First-principles data

Measurements on AgGaO2 (R-3m) find a band gap of 2.5 eV (3-layer polytype, powder, diffuse reflectance). When α-silver gallium oxide in R-3m, no. 166 is calculated with r2SCANh, the calculated band gap is 1.85 eV.
When NaCuZrS3 (Cmcm) is measured, the band gap is 1.4 eV (powder, diffuse reflectance). We ran DD-PBE0 on orthorhombic NaCuZrS3 in Cmcm, no. 63 and found that its calculated band gap is 1.20 eV.
When orthorhombic MgHfZrIn in Pmma, no. 51 (periodic 1/1 multilayer) is calculated with HISS, the calculated band gap is 0.00 eV.
We ran DFT (PBEsol) on trigonal Rb2Zn2AsP in P-3m1, no. 164 (periodic 2/2 multilayer) and found that its calculated band gap is 0.37 eV.
We ran r2SCAN meta-GGA on Ba2LiCuAs2 in Amm2 (2 + 2 superlattice) and found that its calculated band gap is 0.47 eV.
We ran r2SCAN meta-GGA on monoclinic AgIn3SbAsSe2 in Pm, no. 6 (periodic 2/2 multilayer) and found that its calculated band gap is 0.00 eV.
We ran HSE06 hybrid DFT on triclinic Ag2AlFeCl6I2 in P1, no. 1 (periodic 2/2 multilayer) and found that its calculated band gap is 2.50 eV.
Experimentally, ZnS (sphalerite, F-43m) has a band gap of 3.6 eV (at Γ). We ran r2SCAN meta-GGA on B1 zinc sulphide (remark: doubtful: the gap is so narrow that the bands may be crossed or inverted) and found that its calculated band gap is 0.13 eV.
We ran HSE06+D3 on a two-dimensional structure of LaFI2 (180°-twisted bilayer, I-on-La stacking) and found that its calculated band gap is 3.81 eV.
When rhombohedral Y4C2SeS in R3m, no. 160 (periodic 1/1 multilayer) is calculated with B3PW91, the calculated band gap is 1.44 eV.
When tetragonal MoNi3Pd4 in P-4m2, no. 115 is calculated with MS1, the calculated band gap is 0.00 eV.
When a two-dimensional structure of GaTeSiAs (180°-twisted bilayer, Te-on-Si stacking) is calculated with HSE12, the calculated band gap is 1.60 eV.